Computed values

sodium silver niobium oxide NaAgNb2O6 (#146) by MACE-MPA-0 (machine-learned potential) => formation energy -2.26 eV per atom
ordered Cd0.5Zn0.5S0.5Se0.5 (#156) by MACE-MPA-0 (machine-learned potential) => formation energy -0.66 eV per atom
antifluorite copper(I) telluride by PET-OMAD-S (machine-learned potential) => formation energy 0.16 eV per atom; vs lab value: Cu2Te (hexagonal, P6/mmm): formation enthalpy -0.144 eV/atom (298 K)
hafnium disilicide (HfSi2) (#191) by rev-vdW-DF2 => formation energy -0.15 eV per atom
Co-Pt-Ni compound CoPtNi (#107) by DFT (PBEsol) (remark: doubtful: it includes the strain energy of another functional's geometry) => formation energy -0.03 eV per atom
ZnAl2O4 spinel (Fd-3m) by PBEsol+D3(BJ) (remark: doubtful: it includes the strain energy of another functional's geometry) => formation energy -2.71 eV per atom; vs lab value: formation enthalpy -2067 kJ/mol, or -3.06 eV/atom (cubic)
alpha-cesium antimony chloride (#150) by DFT (PBEsol) => formation energy -1.48 eV per atom
Pb3S2Se (P-3m1) by SevenNet-0 (machine-learned potential) => formation energy -0.55 eV per atom
Si3CO8 (#5) by DFT (PBEsol) => formation energy -2.35 eV per atom
Ca4Bi2PN (#38) by DFT (r2SCAN) => formation energy -0.89 eV per atom
rock-salt GaAs (Fm-3m) by DFT (r2SCAN) => formation energy -0.04 eV per atom; vs lab value: GaAs (F-43m): formation enthalpy -71 kJ/mol, or -0.37 eV/atom (298 K, thermochemical tables)
Y-Co-In compound Y2CoIn8 (#123) by DFT (PBE) => formation energy -0.32 eV per atom
Al4P3Bi (#38) by PET-OMAD-S (machine-learned potential) => formation energy -0.31 eV per atom
Ag-Cu-Sn compound Ag3Cu3Sn2 (#25) by DFT (PBEsol) => formation energy 0.05 eV per atom
In2Sb2S3Te3 (Cm) by DFT (LDA) => formation energy -0.28 eV per atom
ordered CsTa0.5Nb0.5O3 (#225) by DFT (LDA) (remark: doubtful: it includes the strain energy of another functional's geometry) => formation energy -2.73 eV per atom